triclinic C$_{18}$H$_{16}$N$_{2}$O$_{4}$ in P$\bar{1}$, biaxial ε$_{∥}$ = -1%, (100) plane by r²SCAN+D3(BJ) → volume 9 Å³ per atom; vs observed: unstrained C18H16N2O4 (P-1): volume 9.92 Å³/atom (293 K, diffraction)
cubic NbPd$_{7}$ in Fm$\bar{3}$m, at a pressure of 3 GPa by optPBE-vdW → volume 15 Å³ per atom
Hf2Sn3S4Se6 in P3m1 by r²SCAN+D3(BJ) → volume 25 Å³ per atom
cubic Pt$_{7}$Al in Fm$\bar{3}$m by r²SCAN → volume 15 Å³ per atom
trigonal SrY$_{2}$S$_{3}$ in P$\bar{3}$m1, initial structure: P$\bar{3}$m1, variant 1 by GGA-PBEsol → volume 22 Å³ per atom
orthorhombic Al$_{2}$NP in Pmn2$_{1}$ by PET-OMAD-S (machine-learned potential) → volume 15 Å³ per atom
AgCdGaTe2Se in Cc, -1.5% biaxial strain in the (100) plane by GGA-PBEsol → volume 29 Å³ per atom
C6H14N4O4S2 in P-1 by r²SCAN+D3(BJ)-ATM → volume 10 Å³ per atom; vs observed: volume 10.37 Å³/atom (100 K, diffraction)
monoclinic Cu$_{2}$CdSnO$_{4}$ in C2 by rev-vdW-DF2 → volume 16 Å³ per atom
orthorhombic Cu$_{12}$Sn$_{3}$Sb in Fmm2 by PET-MAD-S 1.6 (machine-learned potential) → volume 14 Å³ per atom
InSnCu2 in P-6m2 by PET-OMat-S (machine-learned potential) → volume 19 Å³ per atom
orthorhombic antimony arsenide in Pmma, Pmma chemical order, 33% hetero-pairs by r²SCAN+D3(BJ) → volume 26 Å³ per atom; vs observed: SbAs (R-3m): volume 25.35 Å³/atom (diffraction)